Formula, Space group, Case, Method, Result, lab value
B2Al4P5As, "P3m1, trigonal", "(0001) biaxial strain, ε_∥ = +1.5%, ε_⊥ = 0", r2SCANh, computed minimum direct band gap 1.460 eV; strain energy 5.377 meV/atom; mean in-plane stress (negative in compression) 3.241 GPa, -
lithium metaborate, "Cc, monoclinic", -, DFT-r2SCAN, computed minimum direct band gap 5.824 eV, LiBO2 (P21/c): optical gap 7.56 eV (vacuum-UV transmission cutoff)